DFT results

* ZnSiS3 [R-3]: HSE06+D3 lattice constant a 5.931 Å, lattice constant c 17.52 Å, density 3.540 g/cm³, mean distance to the nearest neighbour 2.270 Å
* Al2Mg2Se3Te2 [P-3m1, no. 164]: TASK hole mass (harmonic mean over directions) 0.821 m_e
* NbRh2 [Fd-3m, no. 227]: HSE energy of formation -0.25 eV/atom
* Ga4Sr3 [Immm, no. 71]: vdW-DF3-opt2 energy of formation -0.50 eV/atom
* AuGa2LaZn [I-4m2, no. 119]: r²SCAN resistivity times mean free path, ρλ (along c) 11.77 10⁻¹⁶ Ω m²
* half-Heusler HfPdSn, (111) biaxial strain, ε = -1.2%: r²SCAN lattice constant a 6.287 Å, density 10.79 g/cm³, mean distance to the nearest neighbour 2.713 Å, shortest distance from Sn to its first shell of neighbours 2.716 Å, longest distance from Sn to its first shell of neighbours 2.742 Å, strain normal to the (111) plane 0.901 %; vs measured: unstrained HfPdSn (F-43m): a = 6.299 Å (diffraction)
* PdRuZn2 [Fm-3m, no. 225]: SCAN+rVV10 density of states within about 0.2 eV of the Fermi level 0.629 states/eV per atom, mean Fermi velocity 5.350 10⁵ m/s
* Au2BGaS4 [I-4, no. 82]: r²SCAN mean electron mass 0.15 m_e
* Cd3RhScZn [R3m, no. 160]: GGA-PBEsol energy of formation -0.17 eV/atom
* Cu2Hg2MgSr [P-3m1, no. 164]: GGA-PBEsol elastic constant C33 72.51 GPa, elastic constant C44 19.02 GPa, Poisson's ratio (Hill average) 0.331, longitudinal speed of sound in a polycrystal 3.259 km/s, transverse speed of sound in a polycrystal 1.637 km/s, elastic Debye temperature 197.9 K
* Mo2Te8TiW [Pmm2, no. 25], at p = 2 GPa: HSE theoretical band gap 0.00 eV
* Ca4I5P [C2/m, no. 12]: GGA-PBEsol volume 34.4 Å³/atom
* MgSnSe2 [R-3m]: r²SCAN shear modulus (Hill average) 31.59 GPa, Young's modulus (Hill average) 80.55 GPa, elastic constant C11 96.89 GPa, elastic constant C12 37.68 GPa, elastic constant C13 42.41 GPa
* Cs3Hg2Rb3Te3Zn [Imm2, no. 44]: r²SCAN+D3(BJ)-ATM (remark: doubtful: it includes the strain energy of another functional's geometry) energy of mixing from CsRbHgTe and CsRbZnTe in the F-43m structure 0.108 meV/atom
* Pb2Se3TeZn2 [Cm, no. 8]: GGA-PBEsol hole mass (harmonic mean over directions) 0.684 m_e
* CaO2 [Cmcm, no. 63], (001) biaxial strain, ε = +3%: HSE theoretical smallest direct gap 4.849 eV, energy relative to the unstrained cell 9.713 meV/atom, mean in-plane stress, positive in tension 3.607 GPa
* Ag2Rb2Se4Ti [C222, no. 21]: BEEF-vdW volume 31.0 Å³/atom
* I4Li3Tl [Cmmm, no. 65]: r²SCAN hole mass (harmonic mean over directions) 0.799 m_e, highest zone-centre vibration of the computed cell 236.9 cm⁻¹
* KN3 [R-3m, no. 166]: PET-OMAD-S (machine-learned potential) bulk modulus 17 GPa; vs measured: KN3 (I4/mcm): bulk modulus 18.6 GPa
* Al5P3AsSb [R3m]: GGA-PBEsol volume 22.5 Å³/atom
* ordered PbSe0.8Te0.2 [R-3m, no. 166]: r²SCAN energy of formation -0.64 eV/atom
* Heusler Co2MnSb [Fm-3m]: LDA (remark: without LO-TO splitting) top optical phonon 244 cm-1
* IKO6Sr2 [R-3, no. 148]: GGA-PBEsol elastic constant C13 25.33 GPa, elastic constant C33 106.1 GPa, elastic constant C44 21.91 GPa, Poisson's ratio (Hill average) 0.318, longitudinal speed of sound in a polycrystal 4.434 km/s, transverse speed of sound in a polycrystal 2.289 km/s
* brownmillerite-type In2O5Sr2, under uniaxial strain of -1.6% in the [100] direction: r²SCAN (remark: without LO-TO splitting) top optical phonon 677 cm-1
* C2NbTiW2 [Pm, no. 6]: r²SCAN+rVV10 density of states within about 0.2 eV of the Fermi level 0.360 states/eV per atom
* BaO6PbS [P312, no. 149]: HSE theoretical band gap 3.13 eV
* Co3W [I4/mmm, no. 139]: EAM (force field) (remark: doubtful: it relaxed to a cell whose proportions differ from the given one's by over 8%) highest zone-centre vibration of the computed cell 298.9 cm⁻¹
* HgMoO4 [C2/c, no. 15]: r²SCAN+D3(BJ) energy of formation -1.58 eV/atom
* Nb2ReS8Zr [P3m1, no. 156]: HISS largest spin moment on one atom 0.668 μB
* C3NScSn3 [Pm, no. 6], same cell size and shape as GaSn3C3N: r²SCAN lowest optical phonon at the zone centre (negative if imaginary) 92.94 cm⁻¹
* InMo2O8Sc [P-3m1, no. 164]: BLYP lowest optical phonon at the zone centre (negative if imaginary) 11.01 cm⁻¹
* Cl3MgRb [Pm-3m, no. 221], (110) biaxial strain, ε = -1%: r²SCAN lowest optical phonon at the zone centre (negative if imaginary) 72.73 cm⁻¹, mean electronic relative permittivity 2.723, long-wavelength refractive index (mean over directions) 1.650